Comparing methods with experiment: volume

half-Heusler ThNiSn. In the lab it is 23.35 Å³/atom (diffraction) and 23.31 Å³/atom (diffraction). Calculations give 22.82 Å³/atom with AM05, 22.86 Å³/atom with DFT-PBEsol and 23.8 Å³/atom with DFT-PBE.

IrBr3 (C2/m). Experiment gives 25.96 Å³/atom (diffraction). Calculations give 26.27 Å³/atom with PBE+D3(BJ), 26.8 Å³/atom with rev-vdW-DF2 and 26.95 Å³/atom with rVV10.

La2NiO4 (Cmce). Experiment gives 13.39 Å³/atom (diffraction), 13.44 Å³/atom (diffraction) and 13.46 Å³/atom (diffraction). Calculations give 13.56 Å³/atom with hybrid DFT (HSE06), 12.95 Å³/atom with DFT-PBEsol and 13.76 Å³/atom with DFT-PBE.

C2H8Br2N4S2Se (P21/c). In the lab it is 13.92 Å³/atom (diffraction). Calculations give 13.55 Å³/atom with r2SCAN+rVV10.

Pb2CrO5 (C2/m). Measurements give 16.09 Å³/atom (diffraction), 16.27 Å³/atom (293 K, diffraction), 16.03 Å³/atom (diffraction) and 15.86 Å³/atom (diffraction). Calculations give 16.74 Å³/atom with hybrid DFT (HSE06), 15.18 Å³/atom with DFT (LDA) and 17.24 Å³/atom with DFT-PBE.

C36 NbZn2 (P63/mmc). In the lab it is 15.02 Å³/atom (diffraction). Calculations give 14.74 Å³/atom with DFT (r2SCAN).

ZnS (R3m). Experiment gives 19.78 Å³/atom (48-layer polytype, diffraction). Calculations give 19.34 Å³/atom with r2SCAN+rVV10 and 19.57 Å³/atom with DFT (r2SCAN).

Ce(HPO3)2 (P-3m1). Measurements give 14.28 Å³/atom (293 K, diffraction). Calculations give 14.89 Å³/atom with MACE-MPA-0+D3(BJ) (machine-learned potential), 13.67 Å³/atom with r2SCAN+D3(BJ) and 13.49 Å³/atom with r2SCAN+rVV10.

C5H11F3N2 (P-1). In the lab it is 8.90 Å³/atom (100 K, diffraction). Calculations give 8.23 Å³/atom with r2SCAN+rVV10.

Y3Co2 (Pnnm). Measurements give 22.86 Å³/atom (diffraction). Calculations give 22.36 Å³/atom with DFT-PBE, 23.2 Å³/atom with DFT (r2SCAN) and 22.84 Å³/atom with r2SCAN+rVV10.

C22H14N2 (P21/c). Measurements give 9.59 Å³/atom (293 K, diffraction). Calculations give 8.495 Å³/atom with DFT (LDA), 10.25 Å³/atom with BEEF-vdW and 9.056 Å³/atom with r2SCAN+D3(BJ).

C4H8N2OS (P21/c). Experiment gives 10.29 Å³/atom (298 K, diffraction). Calculations give 8.65 Å³/atom with DFT (LDA), 9.754 Å³/atom with HSE06+D3(BJ) and 9.553 Å³/atom with r2SCAN+D3(BJ).